First-principles data

HfSSe (space group P3m1, No. 156) (under 1 GPa pressure) was studied in PBE+D3(BJ), where its cell volume per atom equals 22.3 Å^3/atom. GaC (space group P63/mmc) was studied in PBE (remark: doubtful), where its cell volume per atom equals 12.8 Å^3/atom. Cd4SSeTe2 (space group P-42m, No. 111) was studied in PBEsol, where its cell volume per atom equals 30.2 Å^3/atom. Within MACE-MPA-0 (machine-learned potential), BiVSe4 (space group Cmmm) is found to have a cell volume per atom of 26.9 Å^3/atom. Sn2Si3 (space group Cm, No. 8) ((001) plane strained biaxially by +2%) was studied in LDA, where its cell volume per atom equals 25.7 Å^3/atom. TiCu (space group P-6m2, No. 187) was studied in SCAN, where its cell volume per atom equals 14.0 Å^3/atom. As measured, TiCu (P4/mmm) has a volume of 14.08 Å³/atom (diffraction). Within MACE-MPA-0 (machine-learned potential), SrLu2SnO6 (space group R32) is found to have a cell volume per atom of 14.8 Å^3/atom. YSc2AlN4 (space group I-4m2, No. 119) was studied in PET-MAD-S 1.6 (machine-learned potential), where its cell volume per atom equals 11.6 Å^3/atom. dihafnium silicide (space group I4/mcm, No. 140) was studied in PBEsol, where its cell volume per atom equals 18.3 Å^3/atom. Within PBE, NaLiBi2O6 (space group R3) is found to have a cell volume per atom of 14.6 Å^3/atom. Heusler MnPd2Al was studied in PET-OMat-S (machine-learned potential), where its cell volume per atom equals 14.7 Å^3/atom. HfZr2SiO8 (space group R-3m, No. 166) was studied in MACE-MPA-0 (machine-learned potential), where its cell volume per atom equals 10.4 Å^3/atom. Zn2Al5 (space group C2/m, No. 12) ((001) plane strained biaxially by -3%) was studied in r2SCAN, where its cell volume per atom equals 15.4 Å^3/atom. TiInN2 (space group C2/m) (+1% uniaxial strain along [010]) was studied in PBE, where its cell volume per atom equals 11.6 Å^3/atom. B2 MnNi (space group Pm-3m, No. 221) was studied in r2SCAN (remark: not the ground state), where its cell volume per atom equals 12.2 Å^3/atom. Experiment gives it a volume of 13.23 Å³/atom (diffraction). cubic CaTiO3 (space group Pm-3m) (at 8 GPa) was studied in r2SCAN, where its cell volume per atom equals 11.1 Å^3/atom. Experiment gives CaTiO3 (Pnma) at ambient pressure a volume of 11.18 Å³/atom (298 K, diffraction). AlCu (space group R-3m, No. 166) was studied in EAM (force field), where its cell volume per atom equals 14.4 Å^3/atom. In the lab, AlCu (C2/m) shows a volume of 14.03 Å³/atom (diffraction). diplatinum silicide (space group Fm-3m, No. 225) was studied in MACE-MPA-0 (machine-learned potential), where its cell volume per atom equals 15.6 Å^3/atom. In the lab, Pt2Si (I4/mmm) shows a volume of 15.49 Å³/atom (diffraction). Sc2InGa3N6 (space group P31m) was studied in PET-OMat-S (machine-learned potential), where its cell volume per atom equals 13.5 Å^3/atom. Within rigid-ion Morse (force field), GeSi3O8 (space group C2/m, No. 12) is found to have a cell volume per atom of 8.6 Å^3/atom. α-trisilicon tetranitride was studied in SevenNet-0 (machine-learned potential), where its cell volume per atom equals 10.7 Å^3/atom. As measured, it has a volume of 10.49 Å³/atom (diffraction). Co2PdNiAs2 (space group P-62m) was studied in PET-OMat-S (machine-learned potential), where its cell volume per atom equals 13.2 Å^3/atom. CdMnPI (space group Cm, No. 8) ((001) plane strained biaxially by +1%) was studied in LDA, where its cell volume per atom equals 23.9 Å^3/atom. Within r2SCAN, Ge2Si (space group I-4m2) is found to have a cell volume per atom of 21.8 Å^3/atom.